Calculated properties

formula, symmetry, case, functional, remark, result, observed
As4Se5S, -, sheet, PET-OMat-S+D3(BJ) (machine-learned potential), -, energy of formation 0.0 eV per atom, -
MgCdGa4O8, F-43m, "neutral Ga vacancy, 28-atom cell", DFT-PBE, -, largest spin moment on one atom 0.428 μB, -
ZnCdS2 (11-20) surface, P3m1, 3.9 Å film, PBE+D3, -, electron affinity 3.4 eV, -
Th3Tl5, Cmcm, "Au substituting for Tl (site 2 of 3), 1 in 20", DFT-r2SCAN, -, substitution energy -0.8 eV, -
rutile stannic oxide (001) surface, P4_2/mnm, 9.7 Å film, DFT-HSE06, -, calculated smallest direct gap 1.986 eV, "bulk SnO2 (rutile, P42/mnm): band gap = 3.7 eV (0 K)"
CrPS4, C2/m, -, rev-vdW-DF2, -, mean spacing of the layers 6.067 Å, -
ceria (CeO2), Fm-3m, "neutral Cu interstitial, 24-atom cell, Ce-rich", DFT-PBEsol, -, defect formation energy 2.9 eV, -
Zn2HgCdS4 (11-20) surface, P3m1, 5.9 Å film, HSE06@PBE, -, ionization potential 6.7 eV, -
Pt2Pd2SiGe3, I4mm, -, PET-OMAD-S (machine-learned potential), -, shear modulus (Hill average) 42.13 GPa; Young's modulus (Hill average) 115.8 GPa; elastic constant C11 240.4 GPa; elastic constant C12 70.15 GPa; elastic constant C13 119.7 GPa; elastic constant C33 312.1 GPa, -
Al2Hf4CN, P-3m1, "neutral v_N, 32-atom cell, from the pure elements", DFT-PBE, -, defect formation energy 4.4 eV, -
Cu2InAlO4, P-3m1, -, DFT-r2SCAN, -, energy of formation -1.7 eV per atom, -
copper(II) oxide (101) surface, P4_2/mmc, 7.6 Å film, DFT-PBEsol, -, surface energy 0.8 J/m², -
zirconium dioxide, P4_2/nmc, "Sc_Zr, 1 in 8", DFT-PBEsol, doubtful, substitution energy 2.7 eV, -
MgCdZn2O4, Amm2, -, r2SCAN0, doubtful: it includes the strain energy of another functional's geometry, energy of mixing from MgZnO2 and CdZnO2 in the Cmmm structure 20.27 meV/atom, -
Ni2GeSi (100) surface, P2_1, 9.2 Å film, DFT-PBEsol, -, surface energy 0.8 J/m², -
Zn2CdS3, P3m1, "Al_Cd, 1 in 4", PBEsol+D3, -, calculated widest gap near the Fermi level 1.581 eV; calculated gap between filled and empty levels 0.000 eV, -
SiSn, Ama2, "neutral H_i, 48-atom cell, Sn-rich", DFT-PBEsol, -, defect formation energy 0.2 eV, -
tricopper silicide (100) surface, I4/mmm, 7.2 Å film, PET-MAD-S 1.6 (machine-learned potential), -, surface energy 1.5 J/m², -
cadmium(II) iodide, -, "S_I in a sheet, under +1% of biaxial strain in its plane, 4.17% S", DFT-PBEsol, -, height between the outermost atoms 3.494 Å; mean distance from the doped site to its 3 nearest neighbours 2.583 Å; change in area per atom 0.000 %, -
Zn2Ca2S3Se (11-20) surface, P3m1, 8.3 Å film, HSE06@PBE, -, electron affinity 2.6 eV, -
BST50, R3m, "Fe_Ti (site 2 of 2), 1 in 8", DFT-HSE06, doubtful, calculated widest gap near the Fermi level 1.496 eV, "BaSrTi2O6 (alloy, Pm-3m): band gap = 3.46 eV (film, optical absorption edge)"
tantala, Pmmn, -, AM05, -, calculated smallest direct gap 2.815 eV, "Ta2O5 (Amm2): band gap = 4.0 eV (powder, diffuse reflectance)"
Ca2HfZrS6, R3, "As substituting for S (site 2 of 2), 1 in 18", PBE0@PBE, doubtful, calculated widest gap near the Fermi level 1.696 eV, -
silicon (001) surface, C2/m, "11.1 Å film, hydrogen-capped", DFT (LDA), -, calculated band gap 1.1 eV, "bulk Si (diamond structure, Fd-3m): band gap = 1.1 eV (0 K)"